crystal	space group	system	measured	theory	remark	volume [Å³ per atom]
CsNdS2	P63/mmc	-1.5% biaxial strain in the (0001) plane	-	DFT-PBEsol	-	29
L12 TiCo3	Pm-3m	(110) in-plane biaxial strain of -2.4%	unstrained TiCo3 (Pm-3m): volume 11.38 Å³/atom (diffraction)	PET-OMat-S (machine-learned potential)	-	11
Na3AgO2	Ibam	-	volume 14.68 Å³/atom (diffraction)	MS0	-	14
Sn2TeSe2S4	C2	-	-	HSE06+D3(BJ)	-	23
YZr3N4	Pm-3m	-	-	DFT-PBEsol	-	12
Cd4S3Te	Cm	-1% uniaxial strain parallel to [100]	-	HSEsol+SOC	-	27
BaMgAg2Si	I-4m2	-	-	DFT-r2SCAN	-	24
TaAu	P4/nmm	-2.4% uniaxial strain parallel to [100]	-	DFT-r2SCAN	-	17
HgSnSeTe	P3m1	-	-	PET-OMat-S (machine-learned potential)	-	36
Mg2Y	P6/mmm	-	Mg2Y (P63/mmc): volume 25.47 Å³/atom (diffraction)	DFT-PBEsol	-	25
AlSnS2	I4/mcm	-	-	DFT-r2SCAN	-	24
La4Ni3PtBi4	P-43m	-	-	DFT-r2SCAN	-	26
YV2Ga2	I4/mmm	pressurized to 20 GPa	-	GAM	-	15
half-Heusler HfIrAs	F-43m	-	-	DFT-PBEsol	-	19
MgZnSe2	R-3m	(0001) in-plane biaxial strain of -1%	-	DFT-PBEsol	-	19
MgMnNi4Au2N2	I4/mmm	-	-	r²SCAN+rVV10	not the ground state	12
CsCl-type CoHf	-	-	volume 15.84 Å³/atom (diffraction)	DFT-HSE06	-	17
CuPd	P3m1	-	CuPd (Pm-3m): volume 13.34 Å³/atom (diffraction)	MACE-MPA-0 (machine-learned potential)	-	14
VNbRh6	P4/mmm	-	-	optB86b-vdW	-	14
Sr4Ti3O10	I4/mmm	-	-	DFT-r2SCAN	-	13
La2YO3	P-3m1	(0001) in-plane biaxial strain of -1.2%	-	GAM	-	17
In2AlAs2Sb	Cm	-	-	DFT-r2SCAN	-	28
Ca4PdZn	P4/mmm	-	-	optB88-vdW	-	29
CsKH2I4	I422	-	-	DFT-PBEsol	-	38
In4BAs5	Imm2	-	-	SevenNet-l3i5 (machine-learned potential)	-	26
CsCuO	Cmcm	-	volume 25.60 Å³/atom (diffraction)	MS-PBEl	-	28
Li4Ag3AuS4	C2/m	-	-	DFT-r2SCAN	-	19
chalcopyrite AgAlS2	-	pressurized to 1 GPa	AgAlS2 (I-42d) at ambient pressure: volume 20.80 Å³/atom (diffraction)	OFR2	-	21
CoNiGe4	R-3m	at 7.5 GPa	-	DFT-PBEsol	-	14
H4SnP2F2	C2/m	-2% biaxial strain in the (001) plane	-	PET-OMAD-S+D3(BJ) (machine-learned potential)	-	13
NbPtNi4	F-43m	-	-	DFT-r2SCAN	-	12
BaMgSe2	Pmmn	-	-	r²SCAN+SOC	-	29